Calculated properties

Crystal  Space group  Case  Functional  Result  lab value
TiV2O6  P42/mnm  -  r2SCAN meta-GGA  calculated band gap E_g 0.07 eV  -
Cr2SiO6  P42/mnm  -  GGA-PBE  ΔH_f -2.10 eV/atom  -
VMn2Sb3  P63/mmc  -  r2SCAN meta-GGA  largest atom-resolved magnetic moment 3.81 μ_B; magnetic polarization J 0.43 T; Fermi-level spin polarization magnitude 18 %; energy of the lowest non-ferromagnetic order relative to the ferromagnetic state -40 meV per magnetic atom  -
Hf2S  P63/mmc  compare: mixture  GGA-PBEsol  GGA-PBEsol atomic volume 18.85 Å^3/atom; E_f (PBEsol) -1.109 eV/atom  -
tetragonal SrHfO3  I4/mcm  -  G0W0@r²SCAN  lowest direct r2SCAN+G0W0 bandgap 6.45 eV; offset of the smallest direct gap above the band gap in G0W0 starting from r2SCAN 0.08 eV  SrHfO3 (Pnma): band gap = 6.1 eV (film, spectroscopic ellipsometry)
Fe4Rh5  P4/mmm  -  r2SCAN meta-GGA  ΔH_f -0.19 eV/atom  -
AuCl  I4_1/amd  -  rev-vdW-DF2  ρ_calc 7.68 g/cm^3  density = 7.6 g/cm³
Ga2B3P5O20  C2  -  r2SCAN meta-GGA  ΔH_f -2.40 eV/atom  -